Computed values

r2SCAN gives Ni3Pd (space group P-6m2) a total magnetic moment per atom of 0.64 Bohr magnetons per atom. Experimentally, Ni0.75Pd0.25 (alloy, Fm-3m) has a saturation moment per atom of 0.59 μB.
optB88-vdW predicts that stishovite (silica) has an electron band mass of 0.44 m_0. Experimentally, SiO2 (amorphous) has an electron mass of 0.5 m_e (film, tunnelling effective mass, thermally grown thin oxide, Fowler-Nordheim tunnelling).
WC predicts that In3GaSbAs3 (space group No. 6) (-0.75% biaxial strain in the (001) plane) has a volume of 27.9 Å³/atom.
PET-OMat-S+D3(BJ) (machine-learned potential) predicts that WMoSe2Te2 (space group No. 187) (+0.75% biaxial strain in the (0001) plane) has a strain energy of 1.491 meV atom⁻¹ and a mean biaxial stress (tension positive) of 1.432 GPa.
PBE+D3(BJ) gives L10 AuAg (space group P4/mmm) a near-Fermi-level density of states (DOS, window half-width ≈ 0.2 eV) of 0.262 states/eV per atom and an average vF of 12.64 10⁵ m/s.
PBE+D3 predicts that ordered SnS0.5Se1.5 (space group No. 164) (-1% biaxial strain in the (0001) plane) has a hole effective mass mh* harmonically averaged over directions of 0.552 m_0, a strain energy of 1.911 meV atom⁻¹ and a mean biaxial stress (tension positive) of -1.195 GPa.
PBEsol gives TiNbO4 (space group No. 65) (-2.25% uniaxial strain along [100]) a near-Fermi-level density of states (DOS, window half-width ≈ 0.2 eV) of 0.583 states/eV per atom, a strain energy of 8.308 meV atom⁻¹ and a tension-positive uniaxial stress of -10.76 GPa.
PBEsol gives alpha-cristobalite-like carbon dioxide a density of 3.219 g cm⁻³, an average distance from each atom to its closest neighbor of 1.374 Å, a cell parameter a of 4.029 Å, a unit cell dimension c of 5.596 Å and a shortest C nearest-neighbor distance of 1.374 Å. In experiments on CO2 (solid, Pa-3), the density is 1.56 g/cm³ (solid).